Computed values

HSE06 gives cubic AsMgPd2 (space group Fm-3m, cubic) (in the MgPd2Sb lattice) a computed band gap of 0.00 eV.
HSE06 predicts that hexagonal BaHIS (space group P63mc, hexagonal) has a bulk modulus of 18 GPa.
PBEsol predicts that orthorhombic ordered CaZn0.75Cd0.25Si (space group Imm2, orthorhombic) has a volume of 21.0 Å³ per atom.
LDA gives tetragonal ordered TiSi0.5Ge0.5Te (space group P-4m2, tetragonal) a density of states within about 0.4 eV of the Fermi level of 0.340 states/eV per atom.
PBEsol gives K2CaCdSb2 (space group P-4m2) (remark: doubtful) a hole mass (harmonic mean over directions) of 0.311 m_e.
HSEsol predicts that LaAgZnGa2 (space group I-4m2) has a lowest optical phonon at the zone centre (negative if imaginary) of 63.45 cm⁻¹.
PBEsol predicts that orthorhombic Cu2GeSSe2 (space group Cmc21, orthorhombic) (+2.4% (010) biaxial strain) has a lowest optical phonon at the zone centre (negative if imaginary) of 54.42 cm⁻¹.
PET-OMat-S (machine-learned potential) gives tetragonal AgCoSn4 (space group P4/mmm, tetragonal) a bulk modulus of 53 GPa.
TM gives tetragonal NbO8Si2Y (space group I-4m2, tetragonal) a formation energy of -3.02 eV per atom.
r²SCAN predicts that monoclinic ordered AgAlSe1.5Te0.5 (space group C2, monoclinic) has a hole mass (harmonic mean over directions) of 0.424 m_e and a highest zone-centre vibration of the computed cell of 353.5 cm⁻¹.
r2SCAN+D3(BJ) gives monoclinic ordered Sb2Se2Te0.5S0.5 (space group P2/m, monoclinic) a density of 5.811 g/cm³, a mean distance to the nearest neighbour of 2.814 Å, a lattice constant a of 6.971 Å, a lattice constant b of 4.043 Å, a lattice constant c of 10.01 Å and a β of the conventional cell of 102.8 °.
PET-MAD-S 1.6 (machine-learned potential) gives orthorhombic Au2BaMgSn (space group F222, orthorhombic) a volume of 25.5 Å³ per atom.
PET-OMAD-S (machine-learned potential) predicts that rhombohedral BiNaSe2 (space group R3m, rhombohedral) has a formation energy of -0.70 eV per atom.
M11-L gives monoclinic BGaP2 (space group Cm, monoclinic) a hole mass (harmonic mean over directions) of 0.333 m_e.
r2SCAN+rVV10 gives cubic Co3NiSi8 (space group Pm-3m, cubic) (+3% (110) biaxial strain) a computed band gap of 0.00 eV.
PET-OMat-S (machine-learned potential) predicts that trigonal Cl6GaMgTl (space group P312, trigonal) has a lowest optical phonon at the zone centre (negative if imaginary) of 35.17 cm⁻¹.
HISS gives cubic AgSn2 (space group Fm-3m, cubic) a volume of 25.4 Å³ per atom.
LDA+U gives trigonal AsO6SnV (space group P312, trigonal) (remark: not the ground state) a density of states within about 0.2 eV of the Fermi level of 0.074 states/eV per atom, a spin polarisation near the Fermi level of 96.75 % and a largest spin moment on one atom of 1.833 μB.
HSE12 gives ScPd2Ga (space group P4/mmm) a lowest optical phonon at the zone centre (negative if imaginary) of 93.03 cm⁻¹.
MEAM (force field) gives rock-salt TiN (space group Fm-3m) (+0.5% biaxial strain in the (001) plane) a volume of 9.6 Å³ per atom. In experiments on unstrained TiN (Fm-3m), the volume is 9.49 Å³/atom (diffraction).
LAK predicts that L12 AgCu3 (space group Pm-3m) has a volume of 14.0 Å³ per atom.
PBEsol predicts that triclinic O10TaV3 (space group P1, triclinic) has a volume of 10.7 Å³ per atom.
mBJ gives CdS (space group R3m) a computed smallest direct gap of 2.632 eV. As measured, CdS (greenockite, P63mc) has a band gap of 2.4 eV.
r2SCAN+D3(BJ)-ATM predicts that tetragonal AlIn2 (space group I4/mcm, tetragonal) has a volume of 23.0 Å³ per atom.
optB88-vdW predicts that rhombohedral Ca3Ga6LiRu2 (space group R3m, rhombohedral) (remark: doubtful: it includes the strain energy of another functional's geometry) has an energy of mixing from Ca2RuGa3 and Li2RuGa3 in the R-3m structure of 6.680 meV/atom.
SCAN+rVV10 predicts that rhombohedral ordered In0.4Al0.6N (space group R-3m, rhombohedral) has a computed band gap of 2.81 eV.
TM predicts that rhombohedral Al3CoTa2 (space group R-3m, rhombohedral) (uniaxial strain ∥ [11-20]: +1%) has a density of states within about 0.2 eV of the Fermi level of 0.784 states/eV per atom, an energy relative to the unstrained cell of 1.296 meV/atom and a uniaxial stress, positive in tension of 2.885 GPa.
PBEsol predicts that trigonal ordered Ba0.5Sr0.5Al1.5Ga0.5O4 (space group P3, trigonal) has a formation energy of -2.89 eV per atom.
PBE0 predicts that rhombohedral BeK2P2Rb2 (space group R-3m, rhombohedral) has a bulk modulus of 18 GPa.
HSE06 predicts that rhombohedral BaI6K2Sn (space group R3, rhombohedral) (remark: without LO-TO splitting) has a highest zone-center phonon frequency of 105 cm⁻¹.
PBEsol predicts that ZrGe (space group Cmcm) has a formation energy of -0.90 eV per atom.
HSE06 gives rhombohedral CdPb3Se3Te (space group R3m, rhombohedral) a computed band gap of 1.52 eV.